Relaxed structures from a DFT study of Cu on Si's site in HfSiO4 (I41/amd)

They can include metastable forms and reference structures, such as a clean host or a free molecule. Learned potentials proposed many of the starting structures, and made any amorphous part.

A periodic cell (CuHf16O64Si15, charge +1), relaxed in HSE06 with forces of up to 0.17 eV/Å left:
96
Lattice="6.5812 -6.5812 5.9708 6.5812 6.5812 5.9708 -6.5812 -6.5812 5.9708" pbc="T T T"
O -1.201 -1.606 2.645
O 1.202 -1.605 2.645
Si 0 -1.626 3.74
Hf 3.347 1.645 3.727
O 3.286 -2.85 4.141
O 3.294 -0.422 4.153
O 0 -2.857 4.796
O -0.002 -0.437 4.842
Hf 0.001 -4.937 5.226
Si 3.294 -1.643 5.225
O -4.501 -4.935 5.61
O 4.502 -4.936 5.61
O 4.518 1.645 5.637
O -2.08 -4.936 5.653
O 2.08 -4.937 5.654
O 2.093 1.646 5.66
O 2.087 -1.651 6.308
O 4.514 -1.643 6.296
Si -3.311 -4.937 6.71
Si 3.311 -4.936 6.71
Hf 0.001 -1.66 6.712
Hf 6.581 -1.589 6.722
Si 3.312 1.645 6.726
Hf 6.581 4.88 6.723
O 6.583 -6.092 6.942
O 6.577 -3.778 6.942
O 0 -6.147 7.124
O 0 -3.726 7.124
O 6.582 0.442 7.139
O 6.582 2.849 7.14
O -3.329 -6.138 7.805
O 3.331 -6.138 7.805
O -3.333 -3.735 7.806
O 3.331 -3.734 7.805
O 3.317 0.43 7.798
O 3.318 2.859 7.798
Hf -3.291 -8.225 8.211
Hf 3.292 -8.226 8.209
Si 0.001 -4.936 8.192
Cu 6.582 -4.933 8.21
Hf 3.292 -1.647 8.21
Si 6.582 1.645 8.228
O -1.214 -8.201 8.622
O 1.215 -8.2 8.622
O -1.214 -1.672 8.623
O 1.214 -1.672 8.623
O 5.38 -1.685 8.615
O 7.783 -1.686 8.614
O -1.203 -4.936 9.281
O 1.204 -4.936 9.281
O 5.371 1.645 9.297
O 7.792 1.645 9.296
O 5.425 -4.938 9.478
O 7.739 -4.95 9.478
Si 0 -8.205 9.694
Hf 3.236 -4.936 9.696
Si 0 -1.666 9.695
Si 6.582 -1.667 9.71
Hf 3.304 1.645 9.709
Hf 9.859 1.645 9.71
O 3.296 -9.43 10.111
O 3.289 -7.004 10.124
O 3.288 -2.868 10.123
O 9.874 -2.869 10.123
O 3.296 -0.442 10.112
O 9.867 -0.442 10.112
O 0.001 -9.424 10.76
O 0.001 -6.999 10.783
O 0.001 -2.872 10.784
O 6.583 -2.858 10.809
O 0.001 -0.447 10.761
O 6.581 -0.436 10.767
Hf -0.001 -11.517 11.094
Si 3.288 -8.224 11.196
Hf 0 -4.936 11.195
Si 3.288 -1.649 11.196
Si 9.875 -1.649 11.195
Hf 6.582 -4.938 11.297
O 2.064 -4.936 11.607
O 4.488 -4.936 11.63
O 2.068 -8.224 12.267
O 4.494 -8.233 12.28
O 2.068 -1.648 12.268
O 4.495 -1.642 12.279
O 8.668 -1.641 12.279
O 11.095 -1.648 12.267
Si 3.27 -4.936 12.696
Hf 6.582 -1.633 12.681
O 6.582 -6.157 13.126
O 6.582 -3.715 13.126
O 3.264 -6.15 13.769
O 3.264 -3.723 13.769
Hf 3.29 -8.229 14.182
Si 6.582 -4.936 14.181
O 5.361 -4.936 15.235
O 7.803 -4.936 15.236

A periodic cell (CuHf16O64Si15, charge +1), relaxed in HSE06 with forces of up to 0.13 eV/Å left:
96
Lattice="6.5812 -6.5812 5.9708 6.5812 6.5812 5.9708 -6.5812 -6.5812 5.9708" pbc="T T T"
O -1.187 -1.581 2.627
O 1.215 -1.642 2.659
Si 0.002 -1.63 3.736
Hf 3.344 1.633 3.739
O 3.305 -0.436 4.146
O 3.299 -2.865 4.154
O -0.01 -2.854 4.799
O -0.05 -0.436 4.833
Hf 0.001 -4.937 5.225
Si 3.288 -1.648 5.224
O 4.502 -4.986 5.618
O -4.501 -4.886 5.617
O 4.516 1.641 5.64
O -2.082 -4.927 5.65
O 2.083 -4.946 5.651
O 2.092 1.648 5.658
O 2.073 -1.637 6.295
O 4.5 -1.632 6.303
Si -3.306 -4.939 6.714
Si 3.307 -4.934 6.714
Hf -0.009 -1.658 6.715
Hf 6.57 -1.591 6.71
Si 3.309 1.647 6.726
Hf 6.593 4.882 6.71
O 6.833 -6.117 6.964
O 6.33 -3.755 6.963
O 0.003 -6.147 7.125
O -0.002 -3.726 7.125
O 6.581 0.441 7.139
O 6.583 2.849 7.138
O -3.295 -6.151 7.79
O 3.357 -6.124 7.823
O -3.356 -3.749 7.823
O 3.295 -3.721 7.79
O 3.307 0.438 7.802
O 3.32 2.865 7.793
Hf -3.284 -8.233 8.211
Hf 3.297 -8.221 8.209
Si 0 -4.936 8.195
Cu 6.582 -4.936 8.211
Hf 3.284 -1.64 8.21
Si 6.582 1.645 8.226
O -1.207 -8.212 8.619
O 1.221 -8.199 8.627
O -1.22 -1.675 8.627
O 1.207 -1.662 8.619
O 5.367 -1.65 8.63
O 7.769 -1.712 8.597
O -1.204 -4.937 9.281
O 1.205 -4.935 9.282
O 5.372 1.648 9.296
O 7.792 1.643 9.295
O 7.763 -5.186 9.457
O 5.401 -4.686 9.457
Si 0.003 -8.21 9.695
Hf 3.237 -4.925 9.709
Si -0.002 -1.663 9.695
Si 6.579 -1.662 9.706
Hf 9.86 1.635 9.707
Hf 3.303 1.654 9.706
O 3.308 -9.421 10.103
O 3.3 -6.999 10.128
O 3.277 -2.855 10.117
O 9.863 -2.874 10.129
O 9.855 -0.452 10.103
O 3.282 -0.427 10.125
O 0.004 -9.426 10.763
O -0.004 -7.002 10.78
O 0.004 -2.871 10.781
O 6.631 -2.856 10.804
O -0.003 -0.447 10.763
O 6.591 -0.437 10.769
Hf 0 -11.518 11.103
Si 3.287 -8.223 11.196
Hf 0 -4.936 11.195
Si 9.877 -1.65 11.195
Si 3.293 -1.643 11.196
Hf 6.582 -4.937 11.287
O 2.066 -4.933 11.61
O 4.49 -4.94 11.628
O 2.063 -8.236 12.263
O 4.485 -8.244 12.289
O 2.082 -1.66 12.275
O 4.51 -1.654 12.266
O 8.679 -1.629 12.288
O 11.101 -1.636 12.262
Si 3.273 -4.939 12.696
Hf 6.591 -1.634 12.685
O 6.576 -6.157 13.123
O 6.587 -3.716 13.122
O 3.262 -6.157 13.764
O 3.275 -3.73 13.772
Hf 3.285 -8.234 14.182
Si 6.582 -4.936 14.181
O 5.361 -4.941 15.239
O 7.802 -4.931 15.239

A periodic cell (CuHf16O64Si15, net moment 3 μB), relaxed in HSE06:
96
Lattice="6.5812 -6.5812 5.9708 6.5812 6.5812 5.9708 -6.5812 -6.5812 5.9708" pbc="T T T"
O -1.208 -1.633 2.649
O 1.21 -1.633 2.65
Si 0 -1.64 3.731
Hf 3.326 1.641 3.745
O 3.291 -2.859 4.146
O 3.304 -0.435 4.148
O 0 -2.863 4.798
O 0 -0.443 4.824
Hf 0.001 -4.94 5.222
Si 3.293 -1.647 5.222
O -4.497 -4.939 5.622
O -2.077 -4.939 5.647
O 2.078 -4.941 5.647
O 4.498 -4.941 5.622
O 4.516 1.641 5.647
O 2.089 1.64 5.674
O 2.082 -1.65 6.299
O 4.505 -1.637 6.297
Si -3.3 -4.94 6.714
Si 3.301 -4.94 6.715
Hf 0.001 -1.654 6.707
Hf 6.581 -1.614 6.7
Si 3.306 1.641 6.732
Hf 6.582 4.898 6.7
O 6.581 -6.202 6.974
O 6.581 -3.677 6.974
O 0 -6.151 7.123
O 0.001 -3.729 7.123
O 6.583 0.437 7.137
O 6.581 2.847 7.137
O -3.307 -6.149 7.795
O 3.308 -6.149 7.796
O -3.307 -3.731 7.796
O 3.308 -3.73 7.795
O 3.311 0.427 7.804
O 3.311 2.856 7.803
Hf -3.294 -8.226 8.208
Hf 3.295 -8.226 8.207
Si 0.001 -4.94 8.197
Cu 6.582 -4.939 8.208
Hf 3.295 -1.653 8.207
Si 6.582 1.642 8.219
O -1.213 -8.211 8.611
O 1.215 -8.211 8.613
O -1.214 -1.669 8.613
O 1.215 -1.669 8.612
O 5.372 -1.666 8.621
O 7.791 -1.666 8.62
O -1.204 -4.939 9.279
O 1.206 -4.94 9.279
O 5.371 1.641 9.293
O 7.793 1.642 9.293
O 5.32 -4.941 9.442
O 7.844 -4.941 9.442
Si 0 -8.215 9.684
Hf 3.257 -4.94 9.715
Si 0.001 -1.664 9.684
Si 6.582 -1.659 9.701
Hf 3.296 1.642 9.709
Hf 9.868 1.641 9.71
O 3.293 -9.439 10.116
O 3.28 -7.016 10.119
O 3.279 -2.863 10.118
O 9.883 -2.864 10.119
O 3.292 -0.44 10.117
O 9.871 -0.44 10.116
O -0.001 -9.432 10.742
O 0.001 -0.447 10.742
O 0 -7.006 10.769
O 0.001 -2.873 10.769
O 6.582 -2.856 10.794
O 6.582 -0.436 10.769
Hf 0 -11.521 11.156
Si 3.289 -8.228 11.193
Hf 0 -4.94 11.193
Hf 6.582 -4.94 11.23
Si 3.289 -1.651 11.194
Si 9.874 -1.651 11.193
O 2.067 -4.939 11.617
O 4.493 -4.939 11.644
O 2.077 -8.219 12.267
O 4.5 -8.232 12.271
O 2.077 -1.662 12.269
O 11.087 -1.66 12.267
O 4.501 -1.649 12.27
O 8.664 -1.647 12.27
Si 3.276 -4.94 12.703
Hf 6.582 -1.644 12.677
O 6.582 -6.157 13.112
O 6.582 -3.722 13.112
O 3.271 -6.154 13.774
O 3.271 -3.726 13.775
Hf 3.287 -8.235 14.179
Si 6.582 -4.94 14.179
O 5.364 -4.94 15.245
O 7.799 -4.939 15.245

A periodic cell (CuHf16O64Si15, charge -1, net moment 2 μB), relaxed in HSE06:
96
Lattice="6.5812 -6.5812 5.9708 6.5812 6.5812 5.9708 -6.5812 -6.5812 5.9708" pbc="T T T"
O -1.211 -1.613 2.652
O 1.212 -1.614 2.654
Si 0 -1.632 3.729
Hf 3.266 1.645 3.765
O 3.287 -2.853 4.148
O 3.302 -0.434 4.153
O 0 -2.864 4.79
O 0 -0.456 4.842
Hf 0 -4.936 5.224
Si 3.292 -1.644 5.225
O -4.48 -4.936 5.607
O 4.481 -4.937 5.607
O -2.072 -4.936 5.66
O 2.073 -4.937 5.659
O 2.096 1.644 5.723
O 4.518 1.645 5.653
O 2.084 -1.65 6.302
O 4.503 -1.635 6.297
Si -3.304 -4.936 6.721
Si 3.305 -4.937 6.72
Hf 0 -1.652 6.704
Hf 6.582 -1.671 6.683
Hf 6.583 4.96 6.684
Si 3.324 1.645 6.751
O 6.582 -6.181 6.923
O 6.582 -3.692 6.923
O 0.001 -6.145 7.123
O 0.001 -3.728 7.123
O 6.582 0.429 7.142
O 6.581 2.861 7.142
O -3.323 -6.148 7.796
O 3.323 -6.147 7.797
O -3.323 -3.725 7.797
O 3.323 -3.726 7.796
O 3.332 0.427 7.819
O 3.332 2.863 7.818
Hf -3.3 -8.218 8.209
Hf 3.301 -8.217 8.212
Si 0 -4.936 8.208
Cu 6.581 -4.937 8.21
Hf 3.301 -1.655 8.211
Si 6.582 1.645 8.212
O -1.218 -8.186 8.601
O 1.219 -8.186 8.601
O -1.218 -1.687 8.602
O 1.218 -1.687 8.601
O 5.371 -1.678 8.624
O 7.792 -1.678 8.624
O -1.215 -4.936 9.278
O 1.216 -4.936 9.278
O 5.373 1.645 9.297
O 7.79 1.645 9.297
O 5.337 -4.936 9.497
O 7.826 -4.936 9.497
Si 0 -8.194 9.669
Hf 3.316 -4.936 9.738
Si 0.001 -1.679 9.669
Si 6.582 -1.66 9.7
Hf 3.297 1.645 9.717
Hf 9.866 1.645 9.715
O 3.296 -9.434 10.118
O 3.28 -7.014 10.124
O 3.28 -2.858 10.123
O 9.883 -2.858 10.124
O 3.295 -0.438 10.118
O 9.868 -0.439 10.118
O -0.001 -9.422 10.697
O 0 -0.451 10.696
O 0 -7 10.767
O 0 -2.873 10.767
O 6.582 -2.836 10.813
O 6.582 -0.428 10.761
Hf 0.001 -11.517 11.172
Si 3.29 -8.226 11.195
Hf 0.001 -4.937 11.196
Hf 6.581 -4.937 11.219
Si 3.29 -1.647 11.195
Si 9.874 -1.647 11.196
O 2.063 -4.936 11.624
O 4.486 -4.936 11.695
O 2.078 -8.216 12.266
O 4.498 -8.231 12.273
O 2.079 -1.657 12.267
O 11.085 -1.656 12.267
O 4.498 -1.641 12.272
O 8.665 -1.641 12.273
Si 3.258 -4.936 12.722
Hf 6.581 -1.64 12.675
O 6.582 -6.164 13.126
O 6.582 -3.709 13.126
O 3.25 -6.155 13.789
O 3.25 -3.718 13.79
Hf 3.281 -8.237 14.179
Si 6.582 -4.936 14.181
O 5.354 -4.936 15.236
O 7.809 -4.936 15.236

A periodic cell (CuHf16O64Si15, charge -2, net moment 1 μB), relaxed in HSE06:
96
Lattice="6.5812 -6.5812 5.9708 6.5812 6.5812 5.9708 -6.5812 -6.5812 5.9708" pbc="T T T"
O -1.201 -1.601 2.641
O 1.231 -1.633 2.677
Si 0.001 -1.632 3.725
Hf 3.238 1.628 3.786
O 3.333 -0.452 4.145
O 3.3 -2.869 4.164
O -0.006 -2.867 4.786
O -0.054 -0.467 4.847
Hf -0.001 -4.937 5.224
Si 3.289 -1.647 5.225
O 4.469 -4.991 5.602
O -4.473 -4.885 5.607
O -2.071 -4.93 5.664
O 2.07 -4.943 5.663
O 4.522 1.642 5.665
O 2.097 1.669 5.759
O 2.068 -1.637 6.286
O 4.485 -1.605 6.305
Si -3.305 -4.939 6.726
Si 3.304 -4.936 6.725
Hf 6.566 -1.698 6.662
Hf -0.011 -1.649 6.7
Hf 6.596 4.998 6.668
Si 3.333 1.653 6.765
O 6.741 -6.217 6.894
O 6.402 -3.647 6.886
O 0.003 -6.144 7.12
O -0.002 -3.73 7.121
O 6.576 0.429 7.144
O 6.588 2.863 7.144
O -3.3 -6.167 7.775
O 3.336 -6.138 7.808
O -3.34 -3.737 7.81
O 3.303 -3.707 7.774
O 3.33 0.435 7.832
O 3.352 2.875 7.829
Hf -3.296 -8.222 8.21
Hf 3.314 -8.205 8.212
Si 0.002 -4.937 8.213
Cu 6.612 -4.907 8.21
Hf 3.296 -1.651 8.211
Si 6.581 1.647 8.207
O -1.21 -8.188 8.588
O 1.23 -8.166 8.591
O -1.23 -1.706 8.593
O 1.21 -1.685 8.589
O 5.351 -1.656 8.645
O 7.781 -1.695 8.611
O -1.215 -4.942 9.276
O 1.219 -4.93 9.276
O 5.373 1.647 9.299
O 7.789 1.642 9.3
O 7.871 -5.117 9.535
O 5.301 -4.776 9.525
Si 0.009 -8.185 9.654
Si -0.008 -1.687 9.656
Si 6.579 -1.66 9.695
Hf 9.869 1.634 9.718
Hf 3.292 1.655 9.721
Hf 3.355 -4.923 9.754
O 3.305 -9.424 10.112
O 3.292 -7.011 10.13
O 9.872 -2.863 10.129
O 3.253 -2.842 10.115
O 9.855 -0.451 10.11
O 3.281 -0.424 10.135
O 0.024 -9.421 10.66
O -0.024 -0.451 10.663
O -0.003 -6.996 10.755
O 0.002 -2.875 10.756
O 6.633 -2.829 10.814
O 6.588 -0.427 10.757
Hf -0.002 -11.518 11.209
Si 3.287 -8.224 11.196
Hf 0.003 -4.934 11.196
Hf 6.58 -4.94 11.182
Si 9.876 -1.65 11.196
Si 3.292 -1.645 11.195
O 2.062 -4.934 11.635
O 4.486 -4.96 11.729
O 2.073 -8.227 12.261
O 4.486 -8.244 12.281
O 2.095 -1.684 12.275
O 4.513 -1.656 12.256
O 8.675 -1.631 12.28
O 11.088 -1.645 12.262
Si 3.25 -4.945 12.735
Hf 6.591 -1.645 12.671
O 6.58 -6.168 13.129
O 6.583 -3.706 13.129
O 3.231 -6.167 13.798
O 3.252 -3.726 13.802
Hf 3.268 -8.25 14.179
Si 6.581 -4.937 14.181
O 5.35 -4.939 15.233
O 7.812 -4.935 15.233

A periodic cell (CuHf16O64Si15, charge -3), relaxed in HSE06 with forces of up to 0.12 eV/Å left:
96
Lattice="6.5812 -6.5812 5.9708 6.5812 6.5812 5.9708 -6.5812 -6.5812 5.9708" pbc="T T T"
O -1.222 -1.631 2.664
O 1.223 -1.629 2.665
Si 0 -1.633 3.717
Hf 3.238 1.643 3.808
O 3.292 -2.859 4.159
O 3.322 -0.447 4.15
O 0 -2.868 4.785
O -0.002 -0.473 4.844
Hf 0 -4.94 5.225
Si 3.292 -1.646 5.225
O -4.47 -4.938 5.611
O 4.469 -4.937 5.61
O -2.074 -4.937 5.665
O 2.072 -4.937 5.665
O 4.532 1.645 5.681
O 2.101 1.649 5.797
O 2.078 -1.645 6.291
O 4.49 -1.618 6.3
Hf 6.581 -1.691 6.638
Hf 6.581 5.002 6.648
Si -3.307 -4.938 6.735
Si 3.306 -4.937 6.734
Hf 0.001 -1.642 6.699
O 6.576 -3.588 6.843
Si 3.343 1.646 6.781
O 6.576 -6.265 6.869
O 0 -6.145 7.113
O 0 -3.73 7.114
O 6.582 0.437 7.148
O 6.582 2.861 7.15
O -3.301 -6.161 7.786
O 3.303 -6.16 7.786
O -3.307 -3.715 7.788
O 3.307 -3.715 7.787
O 3.355 0.423 7.842
O 3.356 2.867 7.844
Hf -3.306 -8.211 8.211
Hf 3.307 -8.211 8.209
Si 0.001 -4.938 8.208
Cu 6.594 -4.875 8.213
Hf 3.308 -1.663 8.21
Si 6.581 1.648 8.213
O -1.222 -8.162 8.575
O 1.223 -8.162 8.576
O -1.222 -1.708 8.58
O 1.222 -1.708 8.58
O 5.358 -1.658 8.632
O 7.804 -1.659 8.631
O -1.211 -4.936 9.271
O 1.213 -4.937 9.271
O 5.374 1.644 9.308
O 7.788 1.644 9.307
Si 0 -8.173 9.637
O 5.245 -4.962 9.56
O 7.923 -4.969 9.565
Si 0 -1.696 9.643
Si 6.582 -1.665 9.684
Hf 3.284 1.644 9.724
Hf 9.878 1.644 9.724
Hf 3.349 -4.938 9.776
O 3.289 -9.44 10.13
O 3.262 -7.028 10.121
O 3.267 -2.847 10.121
O 9.895 -2.848 10.121
O 3.289 -0.435 10.129
O 9.874 -0.435 10.129
O 0.001 -9.416 10.618
O 0.001 -0.455 10.63
O 0 -6.984 10.738
O 0 -2.885 10.741
O 6.583 -2.831 10.805
O 6.581 -0.433 10.755
Hf 6.582 -4.944 11.133
Si 3.29 -8.227 11.196
Hf 0.001 -4.932 11.195
Si 3.289 -1.648 11.196
Si 9.873 -1.648 11.195
Hf -0.001 -11.518 11.258
O 2.05 -4.937 11.651
O 4.481 -4.935 11.766
O 2.091 -8.2 12.27
O 4.503 -8.227 12.263
O 2.09 -1.67 12.271
O 4.503 -1.65 12.261
O 11.073 -1.672 12.27
O 8.66 -1.65 12.261
Hf 6.582 -1.654 12.665
Si 3.24 -4.936 12.75
O 6.581 -6.174 13.132
O 6.581 -3.7 13.133
O 3.227 -6.158 13.812
O 3.227 -3.715 13.813
Hf 3.274 -8.244 14.182
Si 6.582 -4.937 14.18
O 5.344 -4.939 15.228
O 7.819 -4.938 15.228

A periodic cell (CuHf16O64Si15, net moment 1 μB), relaxed in HSE06:
96
Lattice="6.5812 -6.5812 5.9708 6.5812 6.5812 5.9708 -6.5812 -6.5812 5.9708" pbc="T T T"
O -1.193 -1.594 2.631
O 1.217 -1.632 2.659
Si 0.001 -1.633 3.732
Hf 3.304 1.629 3.741
O 3.309 -0.441 4.145
O 3.296 -2.866 4.152
O -0.006 -2.865 4.791
O -0.047 -0.452 4.84
Hf 0.001 -4.94 5.223
Si 3.29 -1.65 5.223
O 4.487 -4.991 5.603
O -4.486 -4.891 5.604
O 4.516 1.637 5.642
O -2.074 -4.934 5.654
O 2.075 -4.946 5.654
O 2.095 1.651 5.678
O 2.074 -1.644 6.293
O 4.499 -1.629 6.301
Si -3.306 -4.94 6.712
Si 3.307 -4.94 6.712
Hf -0.009 -1.657 6.707
Hf 6.569 -1.637 6.707
Si 3.314 1.646 6.732
Hf 6.595 4.918 6.701
O 6.755 -6.142 6.94
O 6.4 -3.744 6.946
O 0.004 -6.15 7.124
O -0.002 -3.729 7.124
O 6.579 0.429 7.138
O 6.585 2.852 7.137
O -3.308 -6.157 7.785
O 3.348 -6.134 7.814
O -3.345 -3.745 7.813
O 3.307 -3.722 7.784
O 3.312 0.433 7.806
O 3.327 2.864 7.801
Hf -3.288 -8.233 8.208
Hf 3.302 -8.219 8.208
Cu 6.581 -4.954 8.208
Si 0.001 -4.94 8.2
Hf 3.289 -1.648 8.208
Si 6.582 1.642 8.216
O -1.209 -8.21 8.611
O 1.223 -8.196 8.617
O -1.223 -1.685 8.614
O 1.209 -1.671 8.609
O 5.365 -1.665 8.632
O 7.776 -1.706 8.603
O -1.211 -4.944 9.278
O 1.213 -4.937 9.278
O 5.372 1.645 9.292
O 7.792 1.64 9.292
O 7.78 -5.106 9.469
O 5.382 -4.752 9.475
Si 0.004 -8.209 9.685
Hf 3.28 -4.925 9.71
Si -0.004 -1.674 9.682
Si 6.582 -1.665 9.705
Hf 9.865 1.631 9.709
Hf 3.299 1.651 9.709
O 3.308 -9.424 10.102
O 3.296 -7.003 10.126
O 3.271 -2.856 10.115
O 9.868 -2.876 10.127
O 9.855 -0.456 10.102
O 3.287 -0.432 10.123
O 0.007 -9.427 10.741
O -0.009 -0.455 10.735
O -0.003 -7.007 10.776
O 0.004 -2.876 10.773
O 6.633 -2.843 10.815
O 6.588 -0.432 10.762
Hf 0.001 -11.524 11.138
Si 3.286 -8.224 11.193
Hf 0.001 -4.941 11.193
Hf 6.581 -4.938 11.248
Si 9.878 -1.654 11.193
Si 3.293 -1.648 11.193
O 2.067 -4.936 11.612
O 4.487 -4.948 11.649
O 2.065 -8.235 12.26
O 4.485 -8.246 12.284
O 2.084 -1.669 12.272
O 4.509 -1.653 12.264
O 8.679 -1.632 12.285
O 11.099 -1.644 12.26
Si 3.268 -4.944 12.703
Hf 6.592 -1.641 12.679
O 6.579 -6.161 13.119
O 6.585 -3.718 13.121
O 3.255 -6.162 13.771
O 3.27 -3.731 13.777
Hf 3.28 -8.242 14.179
Si 6.582 -4.94 14.178
O 5.36 -4.943 15.237
O 7.804 -4.936 15.237

A periodic cell (CuHf16O64Si15, charge +1), relaxed in DD-RSH-CAM:
96
Lattice="6.5812 -6.5812 5.9708 6.5812 6.5812 5.9708 -6.5812 -6.5812 5.9708" pbc="T T T"
O -1.193 -1.606 2.645
O 1.194 -1.606 2.646
Si 0 -1.63 3.741
Hf 3.358 1.644 3.732
O 3.285 -2.842 4.142
O 3.296 -0.431 4.154
O 0 -2.854 4.794
O -0.001 -0.45 4.842
Hf 0.001 -4.937 5.225
Si 3.294 -1.643 5.225
O -4.489 -4.935 5.61
O 4.489 -4.937 5.61
O 4.514 1.645 5.641
O -2.083 -4.936 5.656
O 2.083 -4.937 5.656
O 2.106 1.645 5.655
O 2.095 -1.652 6.307
O 4.506 -1.641 6.295
Si -3.307 -4.937 6.71
Si 3.307 -4.937 6.709
Hf 0 -1.659 6.71
Hf 6.581 -1.578 6.717
Si 3.312 1.645 6.725
Hf 6.582 4.869 6.72
O 6.584 -6.074 6.94
O 6.576 -3.791 6.936
O 0 -6.141 7.128
O 0 -3.732 7.128
O 6.582 0.449 7.141
O 6.582 2.842 7.141
O -3.329 -6.13 7.804
O 3.331 -6.13 7.804
O -3.332 -3.744 7.805
O 3.332 -3.743 7.804
O 3.313 0.439 7.796
O 3.313 2.851 7.796
Hf -3.29 -8.227 8.21
Hf 3.291 -8.227 8.21
Si 0.001 -4.936 8.191
Cu 6.584 -4.927 8.21
Hf 3.291 -1.646 8.21
Si 6.582 1.645 8.229
O -1.206 -8.205 8.623
O 1.207 -8.205 8.623
O -1.206 -1.667 8.626
O 1.207 -1.666 8.626
O 5.388 -1.686 8.616
O 7.775 -1.687 8.615
O -1.196 -4.936 9.279
O 1.197 -4.936 9.279
O 5.377 1.645 9.293
O 7.786 1.644 9.293
O 7.724 -4.95 9.482
O 5.441 -4.939 9.481
Si 0 -8.205 9.694
Hf 3.224 -4.937 9.701
Si 0 -1.666 9.697
Si 6.582 -1.662 9.71
Hf 3.304 1.645 9.711
Hf 9.859 1.645 9.711
O 3.297 -9.423 10.113
O 3.286 -7.012 10.125
O 3.286 -2.861 10.124
O 9.877 -2.861 10.125
O 9.866 -0.45 10.113
O 3.297 -0.45 10.113
O 0 -9.411 10.764
O 0 -7.003 10.778
O 0 -2.868 10.78
O 6.583 -2.845 10.808
O 0 -0.46 10.768
O 6.581 -0.439 10.764
Hf 0 -11.516 11.085
Si 3.288 -8.224 11.196
Hf 0.001 -4.936 11.195
Si 3.288 -1.649 11.196
Si 9.876 -1.649 11.195
Hf 6.582 -4.938 11.306
O 2.068 -4.936 11.612
O 4.476 -4.936 11.625
O 2.076 -8.222 12.266
O 4.486 -8.234 12.279
O 2.076 -1.651 12.267
O 11.087 -1.651 12.266
O 4.487 -1.641 12.277
O 8.677 -1.64 12.278
Si 3.27 -4.936 12.695
Hf 6.582 -1.633 12.679
O 6.582 -6.151 13.129
O 6.582 -3.721 13.128
O 3.27 -6.143 13.766
O 3.27 -3.73 13.767
Hf 3.291 -8.227 14.181
Si 6.582 -4.936 14.181
O 5.367 -4.936 15.233
O 7.797 -4.936 15.233

A periodic cell (CuHf16O64Si15, charge +1, net moment 4 μB), relaxed in DD-RSH-CAM with forces of up to 0.22 eV/Å left:
96
Lattice="6.5812 -6.5812 5.9708 6.5812 6.5812 5.9708 -6.5812 -6.5812 5.9708" pbc="T T T"
O -1.19 -1.598 2.624
O 1.21 -1.637 2.657
Si -0.002 -1.629 3.721
Hf 3.445 1.616 3.798
O 3.297 -2.856 4.157
O 3.279 -0.439 4.155
O -0.02 -2.835 4.798
O -0.028 -0.41 4.789
Hf -0.005 -4.937 5.215
Si 3.267 -1.647 5.225
O 4.474 -5.018 5.619
O -4.534 -4.967 5.68
O -2.106 -4.926 5.661
O 2.078 -4.947 5.66
O 4.526 1.634 5.672
O 2.103 1.666 5.74
O 2.057 -1.643 6.292
O 4.467 -1.589 6.289
Hf 6.554 -1.633 6.624
Si -3.312 -4.957 6.735
Si 3.301 -4.939 6.724
Hf -0.011 -1.668 6.726
Hf 6.58 4.856 6.681
O 6.386 -3.607 6.817
Si 3.321 1.649 6.767
O 6.695 -6.158 7.061
O -0.002 -6.132 7.103
O 0.001 -3.731 7.122
O 6.586 0.44 7.144
O 6.584 2.832 7.151
O -3.292 -6.157 7.812
O 3.342 -6.126 7.824
O -3.379 -3.768 7.835
O 3.294 -3.728 7.788
O 3.315 0.444 7.833
O 3.35 2.858 7.827
Hf -3.293 -8.244 8.208
Hf 3.298 -8.226 8.208
Si 0.021 -4.938 8.183
Cu 6.882 -4.545 8.192
Hf 3.289 -1.645 8.205
Si 6.576 1.626 8.229
O -1.208 -8.155 8.574
O 1.215 -8.135 8.571
O -1.217 -1.684 8.626
O 1.194 -1.663 8.621
O 5.355 -1.669 8.623
O 7.765 -1.749 8.596
O -1.166 -4.937 9.274
O 1.209 -4.942 9.27
O 5.377 1.631 9.308
O 7.776 1.634 9.306
O 5.376 -4.813 9.406
O 7.888 -5.119 9.541
Si 0.005 -8.159 9.63
Hf 3.215 -4.94 9.728
Si -0.008 -1.654 9.698
Si 6.567 -1.683 9.677
Hf 3.292 1.639 9.725
Hf 9.853 1.626 9.72
O 3.283 -9.425 10.118
O 3.311 -7.013 10.129
O 3.279 -2.87 10.123
O 9.875 -2.889 10.135
O 3.282 -0.451 10.128
O 9.841 -0.477 10.099
O 0.02 -9.391 10.622
O -0.007 -6.985 10.743
O 6.597 -2.935 10.714
O 0.003 -2.876 10.77
O -0.013 -0.457 10.768
O 6.586 -0.488 10.767
Hf -0.037 -11.442 11.131
Si 3.29 -8.227 11.196
Hf 0.022 -4.944 11.22
Si 3.287 -1.658 11.192
Si 9.868 -1.666 11.19
Hf 6.575 -4.967 11.345
O 2.076 -4.94 11.625
O 4.482 -4.95 11.661
O 2.078 -8.216 12.256
O 4.486 -8.243 12.283
O 2.082 -1.655 12.272
O 4.498 -1.677 12.252
O 8.669 -1.664 12.265
O 11.079 -1.647 12.26
Si 3.274 -4.947 12.717
Hf 6.582 -1.629 12.668
O 6.569 -6.148 13.146
O 6.574 -3.721 13.134
O 3.257 -6.155 13.782
O 3.264 -3.741 13.782
Hf 3.274 -8.236 14.175
Si 6.58 -4.927 14.206
O 5.358 -4.931 15.248
O 7.795 -4.928 15.253
